First-principles data

Crystal & Space group & Case & Method & Volume [Å³/atom] & experiment \\
\hline
ZrAu$_3$ & Pmmn & -1.5% biaxial strain in the (010) plane & HSE06 & 18.0 & - \\
Zr6RuRh & I4/mmm & - & r²SCAN & 20.2 & - \\
MnFe$_7$ & Im$\bar{3}$m & - & PBEsol & 10.8 & - \\
SrSn$_2$Te$_3$ & P$\bar{3}$m1 & - & r2SCAN+rVV10 & 33.8 & - \\
Fr$_3$RbCu$_4$ & Pmmm & +0.5% biaxial strain in the (001) plane & PBEsol & 36.2 & - \\
Rb$_2$PdS$_2$ & Cmc2$_1$ & - & vdW-DF-C09 & 26.2 & - \\
Ag2Ta2Se5S & Cm & - & PBEsol & 20.2 & - \\
Mg$_2$ZnCdO$_4$ & C2/m & - & PBEsol & 10.4 & - \\
C$_{12}$H$_{12}$S$_4$ & P2$_1$/c & at 3 GPa & MACE-MPA-0+D3(BJ) (machine-learned potential) & 9.3 & C12H12S4 (P21/c) at ambient pressure: volume = 10.66 Å³/atom (296 K, diffraction) \\
FeNi & R-3m & - & MACE-MPA-0 (machine-learned potential) & 11.4 & FeNi (P4/mmm): volume = 11.49 Å³/atom (diffraction) \\
Pb$_2$H$_7$NS & Cc & - & rVV10 & 15.0 & - \\
La2Pt & Pnma & - & PET-OMat-S (machine-learned potential) & 29.1 & - \\
Ca$_2$Cu$_2$Zn & Immm & - & r²SCAN & 20.7 & - \\
GeSi$_3$C$_3$Sn & P3m1 & - & GFN1-xTB (tight binding) & 14.1 & - \\
HgMn6Te7 & I-4m2 & - & PBEsol & 30.8 & - \\
AlB2-type CrB2 & P6/mmm & - & rVV10 & 7.7 & volume = 7.82 Å³/atom (diffraction) \\
Ba$_3$RuS$_6$ & R$\bar{3}$c & - & PBEsol & 26.6 & - \\
NO$_2$ & P$\bar{1}$ & at 4.5 GPa & PET-OMat-S+D3(BJ) (machine-learned potential) & 10.9 & NO2 (P21/c) at ambient pressure: volume = 13.54 Å³/atom (228 K, diffraction) \\
AgNbN$_2$ & R$\bar{3}$m & - & TM & 13.3 & - \\
TiAlBr6 & R-3 & - & r2SCAN+D3(BJ) & 25.4 & - \\
Ta3Cr7FeAl & P3m1 & - & SevenNet-0 (machine-learned potential) & 13.5 & - \\
OsInO$_4$ & P2$_1$/c & - & MACE-MPA-0 (machine-learned potential) & 12.2 & - \\
Ga4Al3P6As & R3m & +1% biaxial strain in the (10-10) plane & PET-OMAD-S (machine-learned potential) & 20.9 & - \\
Zr$_3$Ni$_3$Ge$_2$Si & P$\bar{6}$2m & - & r2SCAN+rVV10 & 15.2 & - \\